Calculated properties

r2SCAN meta-GGA predicts that CdPtSr₂ [R3m] has a volume of 36.3 Å³/atom.

r2SCAN meta-GGA predicts that CuIr₆Ti₅ [Immm] has a volume of 14.6 Å³/atom.

HSE06 hybrid DFT predicts that TiAlLaO₅ [C2/c] (+3% isotropic strain within the (001) plane) has a volume of 13.0 Å³/atom.

Stillinger-Weber (force field) predicts that HgCd₂Se₂Te [P3m1] has a volume of 29.6 Å³/atom.

DFT (PBEsol) predicts that Pd₄Ge [P4/nbm] has a volume of 15.3 Å³/atom.

EAM (force field) predicts that AuNi₂Ti₂ [P4/mbm] has a volume of 15.3 Å³/atom.

HSE06 hybrid DFT gives Pt₆TaGe [P4/mmm] a volume of 15.4 Å³/atom.

r2SCAN+rVV10 gives C₆H₁₁F₆N₂P [P2₁/c] (under 2 GPa) a volume of 8.2 Å³/atom. Measurements on C6H11F6N2P (P21/c) at ambient pressure find a volume of 9.88 Å³/atom (173 K, diffraction).

vdW-DF3-opt2 predicts that InNiPtMg [F-43m] has a volume of 15.7 Å³/atom.

DFT (PBEsol) gives TaCr₃Cu₂S₈ [R-3m] (all spins aligned parallel) a volume of 16.7 Å³/atom.

HSE06 hybrid DFT gives Pb₂PdAgPt₄ [I4/mmm] a volume of 17.2 Å³/atom.

r2SCAN meta-GGA gives MgCdZn2Se4 [I-42m] a volume of 24.9 Å³/atom.